Simulation summary

Within rVV10, LuH2Cl (R-3m) is found to have a lowest Γ-point phonon frequency excluding acoustic modes (imaginary reported as negative) of 51.24 cm^-1. Within DFT (PBEsol), IrLaNaSr2 (P4/mmm) (on the lattice of Sr2CaLaIr) is found to have an electronic density of states near the Fermi level (within about 0.2 eV) of 0.596 states/eV per atom, a free-carrier plasma energy averaged over all directions of 2.868 eV, a Drude ħω_p (ab-plane component) of 2.863 eV, a Drude ħω_p (c-axis component) of 2.878 eV, an orientationally averaged ρλ figure of merit of 29.01 10⁻¹⁶ Ω m² and a (ρλ)_ab of 29.03 10⁻¹⁶ Ω m². Ga2Cu2La (I4/mmm) was studied in WC, where its electronic density of states near the Fermi level (within about 0.2 eV) equals 0.609 states/eV per atom. Within DFT (PBEsol), SnTiS4 (I-4) is found to have a bulk modulus of 15 GPa. NbTaY2O8 (C2) was studied in r2SCAN meta-GGA, where its hole effective mass (harmonic mean over directions) equals 1.823 m_e, its Voigt–Reuss–Hill shear modulus equals 72.51 GPa, its modulus of elasticity (Hill average) equals 188.8 GPa, its highest Gamma-point phonon wavenumber of the calculated cell equals 818.6 cm^-1, its mixing energy relative to YTaO4 and YNbO4 in the C2/c structure equals 0.261 meV/atom and its polycrystalline Poisson's ratio ν (Hill average) equals 0.302. Within r2SCAN meta-GGA, AgNi2Y3 (P4/mmm) is found to have a theoretical bandgap of 0.00 eV. ZnMg3Cd2O6 (P1) was studied in HSE06 hybrid DFT, where its θD from elastic constants equals 404.5 K. Within HSE06 hybrid DFT, CsCa2TaO5 (Immm) is found to have a θD from elastic constants of 433.4 K. Within r2SCAN meta-GGA, MoSi2-type AlAu2 (I4/mmm) (+1% biaxial strain in the (001) plane, other dimensions held) (remark: without LO-TO splitting) is found to have an ω_max(Γ) of 176 cm^-1. Within r2SCAN meta-GGA, RuCoNbSi2 (I-4m2) (on the lattice of NbCoNiSi2) (remark: without LO-TO splitting) is found to have an ω_max(Γ) of 598 cm^-1. cubic perovskite strontium metasilicate (at 10 GPa) was studied in DFT (PBEsol), where its low-frequency dielectric constant equals 16.0. In the lab, SrSiO3 (C2/c) at ambient pressure shows a static permittivity of 7 (approximate value). Within vdW-DF2, copper germanium selenide (P31m) is found to have a V/N of 25.3 A^3/atom. Measurements on Cu2GeSe3 (Cc) find a volume of 21.48 Å³/atom (293 K, diffraction). barium oxide (P63/m) was studied in HSE06 hybrid DFT, where its theoretical bandgap equals 2.44 eV. Experimentally, BaO (Fm-3m) has a band gap of 4.2 eV (single crystal). Within LAK, Cr5Ta3 (P4/mmm) is found to have an electronic density of states near the Fermi level (within about 0.2 eV) of 0.594 states/eV per atom. Within MACE-MPA-0 (machine-learned potential), Si5C (P3m1) is found to have a V/N of 17.0 A^3/atom. Within optB88-vdW, Rh5Ta3 (Cmmm) (+0.8% biaxial strain in the (001) plane) is found to have an electronic density of states near the Fermi level (within about 0.2 eV) of 0.791 states/eV per atom. Heusler AlNi2Mn was studied in HISS, where its V/N equals 12.5 A^3/atom. Pt5Mn (Cmmm) was studied in SOGGA, where its V/N equals 14.5 A^3/atom. Within DFT (PBEsol), AlPdBaSi2 (I-4m2) (on the lattice of CaPdAlSi2) is found to have an electronic density of states near the Fermi level (within about 0.2 eV) of 0.240 states/eV per atom, a free-carrier plasma energy averaged over all directions of 4.123 eV, a Drude ħω_p (ab-plane component) of 4.520 eV, a Drude ħω_p (c-axis component) of 3.181 eV, an orientationally averaged ρλ figure of merit of 20.51 10⁻¹⁶ Ω m² and a (ρλ)_ab of 18.13 10⁻¹⁶ Ω m². Within PET-OMAD-S (machine-learned potential), Ir4P4TeSe3 (R3) is found to have a Voigt–Reuss–Hill shear modulus of 104.4 GPa, a modulus of elasticity (Hill average) of 260.7 GPa, a single-crystal elastic constant C11 of 313.0 GPa, a single-crystal elastic constant C12 of 107.8 GPa, a single-crystal elastic constant C13 of 110.0 GPa and a single-crystal elastic constant C33 of 279.7 GPa. Within PET-OMAD-S (machine-learned potential), ZnCd2BeTe4 (R3m) (remark: without LO-TO splitting) is found to have an ω_max(Γ) of 465 cm^-1. Within HSE06 hybrid DFT, Al2ZnCu4Zr (P4/mmm) is found to have a formation energy per atom of -0.24 eV atom⁻¹. Within HSE06 hybrid DFT, Ta2NaKO6 (Fm-3m) (-4.5% biaxial strain in the (001) plane) is found to have a theoretical bandgap of 3.76 eV. Within r2SCAN meta-GGA, InGa5BAs7 (R3m) (+3% uniaxial strain along [0001]) is found to have a theoretical bandgap of 0.00 eV.